DFT results

According to HSE06, VGaO4 in I-4, No. 82 has a V/N of 20 A^3/atom. According to r2SCANh, Li4Ca2MgSi2N6 in C2/m has a V/N of 11 A^3/atom. According to r2SCAN, NbHfC2 in I41/amd, No. 141 has a V/N of 12 A^3/atom. According to r2SCAN+rVV10, Al12CdO19 in P63/mmc, No. 194 has a V/N of 9 A^3/atom. At the r2SCAN+rVV10 level, ZnHg2MgS4 in I-4, No. 82 shows a V/N of 23 A^3/atom. According to r2SCAN, YNi2Ge3 in I4/mmm has a V/N of 16 A^3/atom. At the HSE06 level, Ca2Hf7O16 in R-3 shows a V/N of 12 A^3/atom. In the lab, it shows a volume of 12.21 Å³/atom (diffraction). At the r2SCAN level, Mn4Co5Ga in P4/mmm shows a V/N of 12 A^3/atom. According to r2SCANh, LaZrSbO6 in P312 has a V/N of 14 A^3/atom. At the r2SCAN+rVV10 level, rhombohedral perovskite AlPrO3 shows a V/N of 11 A^3/atom. As measured, AlPrO3 (R-3c) has a volume of 10.78 Å³/atom (diffraction). According to r2SCANh, Pt2SeS in P-4m2, No. 115 has a V/N of 20 A^3/atom. According to r2SCANh, Ta2O5 in Pmmn, No. 59 has a V/N of 14 A^3/atom. In the lab, Ta2O5 (Pmmm) shows a volume of 12.73 Å³/atom (diffraction). At the r2SCAN+U level, Cu2KH3P2O8F2 in C2/m, No. 12 shows a V/N of 11 A^3/atom. At the r2SCAN+U level, Cu2VO7As in Cc, No. 9 shows a V/N of 13 A^3/atom. At the r2SCAN+U level, Fe3P6O20 in C2221, No. 20 shows a V/N of 14 A^3/atom. According to r2SCANh, SnZrO4 in P2/c, No. 13 has a V/N of 12 A^3/atom. At the r2SCAN+rVV10 level, α-V2Zn3O8 shows a V/N of 11 A^3/atom. According to r2SCAN, Cu2LaSi2 in I4/mmm, No. 139 has a V/N of 17 A^3/atom. At the HSE06 level, CsPrCdTe3 in Cmcm shows a V/N of 41 A^3/atom. In experiments on it, the volume is 38.59 Å³/atom (293 K, diffraction). According to r2SCAN, SnCd2GeAs4 in I-4, No. 82 has a V/N of 27 A^3/atom. According to r2SCANh, MoNb2O8 in P1, No. 1 has a V/N of 14 A^3/atom. According to r2SCAN, Ac4As3Se in Cmmm, No. 65 has a V/N of 33 A^3/atom. At the r2SCAN level, Ti2Hf2C3 in C2/m, No. 12 shows a V/N of 13 A^3/atom. At the r2SCAN+rVV10 level, InBiTe in P3m1, No. 156 shows a V/N of 36 A^3/atom.